orthorhombic ZnCd₂Se₃ in Imm2, No. 44 / Stillinger-Weber (force field) / shear modulus (VRH average) 30.25 GPa / Hill-averaged Young's modulus 77.17 GPa / Poisson's ratio νH in the Hill approximation 0.276 / longitudinal sound velocity vl (polycrystalline) 4.166 km/s / aggregate shear-wave velocity VS 2.319 km/s / Debye temperature derived from elastic moduli 259.8 K
rhombohedral ScGaO₃ in R3c, No. 161 / HSEsol / calculated Eg^dir 5.618 eV
hexagonal CrLaGe₃ in P6₃/mmc, No. 194, +3% equibiaxial strain in (101̄0), other strain components zero / DFT (PBEsol) / DOS within ~0.2 eV of EF 0.432 states/eV per atom / spin polarization near EF -37.26 % / largest atomic spin magnetic moment 1.483 μ_B / elastic strain energy 23.23 meV per atom / average in-plane stress (σxx + σyy)/2 (tensile > 0) 6.402 GPa [measured: unstrained CrLaGe3 (P63/mmc): ordered moment = 1.22 μB (for Cr, by neutron diffraction)]
LaCuPb in P63/mmc / PET-OMat-S (machine-learned potential) / formation energy from the elements -0.41 eV per atom
SnSi3Ge4 in Cm, +1.5% biaxial strain in the (100) plane / PET-OMat-S (machine-learned potential) / cell volume per atom 24.4 Å3/atom
tetragonal NbAlO₄ in P4̄m2, No. 115 / DFT (r2SCAN) (remark: doubtful) / CBM effective mass 0.76 m_e
cubic YInCs₂Br₆ in Fm3̄m, No. 225, constrained to the Cs₂NaYBr₆ lattice / DFT (PBEsol) / lowest zone-centre optic mode frequency (negative when imaginary) -41.87 cm-1
Ta3VO10 in Pm / DFT (PBE) / cell parameter a 3.929 angstrom / unit-cell edge length b 3.817 angstrom / lattice constant c 12.82 angstrom / D_calc 6.509 g/cm3 / mean nearest-neighbour distance 1.857 angstrom / β (conventional cell) 90.08 degrees
tetragonal ordered W₀.₅Mo₀.₅O₃ in P4mm, No. 99, biaxially strained by +1% in the (001) plane / DFT (PBE) / elastic strain energy 3.314 meV per atom / average in-plane stress (σxx + σyy)/2 (tensile > 0) 3.880 GPa
orthorhombic TaPb₂YO₆ in Amm2, No. 38, uniaxial [010] strain of +3% / DFT (PBE) / lowest zone-centre optic mode frequency (negative when imaginary) 40.66 cm-1
trigonal Pd₂RuMo₃Si₃ in P3m1, No. 156 / DFT (PBE) / DOS within ~0.2 eV of EF 0.527 states/eV per atom
orthorhombic InSbS₄ in Cmmm, No. 65 / DFT (PBE) / cell volume per atom 25.4 Å3/atom
HAlO₂, freestanding sheet / revPBE / CBM effective mass 0.55 m_e
monoclinic SnCuInAg in Pm, No. 6, 1 GPa / DFT (PBE) / DOS within ~0.2 eV of EF 0.359 states/eV per atom
alpha-quartz SiO₂, biaxially strained by -2.4% in the (0001) plane / DFT (PBE) / CBM effective mass 0.49 m_e [measured: SiO2 (amorphous): electron mass = 0.5 m_e (film, tunnelling effective mass, thermally grown thin oxide, Fowler-Nordheim tunnelling)]
cubic spinel Ge₃N₄ / DFT (LDA) / cell volume per atom 9.8 Å3/atom